BaCuSO in Pmmm, no. 47 by r2SCAN+D3(BJ)-ATM => near-Fermi-level density of states (DOS, window half-width ≈ 0.2 eV) 0.364 states/eV per atom, mean magnitude of the group velocity on the Fermi surface 4.683 10⁵ m/s
NaCrTe2 in P-3m1, no. 164 by HISS => maximum local spin moment 3.432 μ_B
HgCdSTe in R3m, no. 160, biaxial ε_∥ = +1%, (0001) plane by r²SCAN (remark: without LO-TO splitting) => highest Γ-point phonon frequency 254 cm⁻¹
tetragonal Nb5Ge3, under 10 GPa by PET-MAD-S 1.6 (machine-learned potential) => average volume per atom 15.9 A^3/atom
CO2-III in Cmce, at 6 GPa by rev-vdW-DF2 => hole effective mass (harmonic mean over directions) 2.072 m0
LaZn2GaAl in Imm2, +1% biaxial strain in the (001) plane by GGA-PBEsol => near-Fermi-level density of states (DOS, window half-width ≈ 0.2 eV) 0.297 states/eV per atom, strain energy 1.118 meV/atom, half-trace of the in-plane stress tensor (compression negative) 1.046 GPa
YCo5 in P6/mmm by r²SCAN => average volume per atom 13.7 A^3/atom [observed: volume 14.02 Å³/atom (diffraction)]
PtNi2CuGa4 in P4mm by HSE06 (remark: without LO-TO splitting) => highest Γ-point phonon frequency 222 cm⁻¹